First-principles data

We ran BLYP on a sheet of BiNbO₆Sn₂ and found that its calculated smallest direct gap is 2.919 eV. We ran HSE06@PBE on ordered Ge₀.₅Si₀.₅O₂ in P2₁ (biaxially strained by +0.8% in the (001) plane) and found that its calculated smallest direct gap is 6.091 eV. Experiment gives CdZnSe2 (alloy, F-43m) a band gap of 2.1 eV (experimental value quoted from Adachi's 2009 compilation). When CdZnSe2 in P63mc is calculated with GGA-PBEsol, the calculated smallest direct gap is 0.622 eV. When Cd₃HgMg₂Te₆ in Cm (biaxially strained by +3% in the (100) plane) is calculated with GGA-PBE, the calculated smallest direct gap is 0.616 eV. When unstrained SiO2 (P42/mnm) is measured, the optical gap is 8.75 eV (single crystal, 290 K, optical absorption threshold). When SiO2 in Ima2 (-0.8% biaxial strain in the (001) plane) is calculated with HSE06@PBE, the calculated smallest direct gap is 7.698 eV. When Ge4SSe2Te in Pm (+4.5% uniaxial strain along [001]) is calculated with HSE, the calculated smallest direct gap is 1.007 eV. We ran HSE06@PBE on GaAl2PAs2 in P3m1 (at 0.5 GPa) and found that its calculated smallest direct gap is 2.248 eV. Measurements on Cd0.5Zn0.5S0.5Se0.5 (wurtzite, P63mc) find a band gap of 2.43 eV (film, 300 K, optical transmission). When ordered Cd₀.₅Zn₀.₅S₀.₅Se₀.₅ in P3m1 (lattice parameters set to HgZnSSe values) is calculated with HSE06@PBE, the calculated smallest direct gap is 2.154 eV. When lanthanum orthotantalate in P4̄m2 is calculated with HSE, the calculated smallest direct gap is 4.089 eV. When cubic PbZrO3 in Pm-3m is calculated with HSE, the calculated smallest direct gap is 3.483 eV. When BaN₈Si₆ in Imm2 (+5.4% [001]/[010] shear strain) is calculated with HSE06@PBE, the calculated smallest direct gap is 4.986 eV. In experiments on GaTe0.5Se0.5 (alloy, monoclinic, C2/m), the band gap is 1.8 eV (nanostructure, photoluminescence). We ran r²SCAN+D3(BJ) on ordered GaTe₀.₅Se₀.₅ in R3m (-3.6% biaxial strain in (0001), no Poisson relaxation) and found that its calculated smallest direct gap is 1.461 eV. When Ga₂LaS₆Y in R32 (external pressure of 15 GPa) is calculated with HSE06@PBE, the calculated smallest direct gap is 1.592 eV. When ordered K₀.₅Li₀.₅Ta₀.₅Nb₀.₅O₃ in C2 is calculated with HSE06@PBE, the calculated smallest direct gap is 5.800 eV. When rhombohedral Al4C3 in R-3m (-0.8% biaxial strain in the (0001) plane) is calculated with GGA-PBE, the calculated smallest direct gap is 2.004 eV. When unstrained GeSe2 (P21/c) is measured, the band gap is 2.5 eV (crystalline). When germanium(IV) selenide in Fdd2 (+2.25% biaxial strain in (001), no Poisson relaxation) is calculated with LDA, the calculated smallest direct gap is 1.220 eV. When Cd₂S₃Zn in I4̄m2 is calculated with HSE06@PBE, the calculated smallest direct gap is 2.196 eV. When Hf₃O₈Sn in P4̄m2 is calculated with HSE06@PBE, the calculated smallest direct gap is 4.276 eV. We ran revPBE on ordered Ge₂.₅Si₀.₅N₄ in R3̄m (biaxially strained by +2% in the (101̄0) plane) and found that its calculated smallest direct gap is 1.938 eV. We ran PBE0 on Pb₃SeTe₂ in P3̄m1 and found that its calculated smallest direct gap is 1.660 eV. When AlGaInO₆Sc in Cm (+3% [010] uniaxial strain, lateral dimensions fixed) is calculated with GGA-PBEsol, the calculated smallest direct gap is 2.308 eV. In the lab, BiCuS2 (Pnma) shows a band gap of 1.65 eV. When emplectite (BiCuS₂) is calculated with HSE, the calculated smallest direct gap is 1.403 eV. When CSi₆Sn in P4̄2m is calculated with B3PW91, the calculated smallest direct gap is 0.983 eV. We ran GW (G0W0 from PBE) on Pb2LaTaO6 in C2/m and found that its calculated smallest direct gap is 2.483 eV. When LuBi2O4Br in P4/mmm is calculated with GGA-PBE, the calculated smallest direct gap is 1.761 eV. When Ca₄O₆Pd in R3̄c (-3.6% biaxial strain in (0001), no Poisson relaxation) is calculated with HSE06@PBE, the calculated smallest direct gap is 3.613 eV. When ZrO2 (tetragonal, P42/nmc) is measured, the smallest direct gap is 5.87 eV (film, nanostructure, 5 nm layers in Al2O3 nanolaminate, Al2O3 absorption subtracted, optical transmission and reflection). When tetragonal zirconium(IV) oxide ([001] axis strained uniaxially by +1%) is calculated with GW (G0W0 from PBE), the calculated smallest direct gap is 5.694 eV. When BaSrZr2O6 in R3m is calculated with r²SCAN0, the calculated smallest direct gap is 6.034 eV. We ran HSE on O₆Si₂Zr in C222 (external pressure of 2 GPa) and found that its calculated smallest direct gap is 6.999 eV. We ran HSE06@PBE on CaF₄Pb in R3̄m and found that its calculated smallest direct gap is 6.214 eV. We ran HSE06@PBE on ordered In₀.₅Al₀.₅Sb in R3m (external pressure of 1.5 GPa) and found that its calculated smallest direct gap is 1.007 eV. Experimentally, H2O (ice, P63/mmc) has an optical gap of 7.4 eV (ultraviolet absorption edge). When dihydrogen monoxide in C222₁ is calculated with PBE+D3(BJ), the calculated smallest direct gap is 5.671 eV.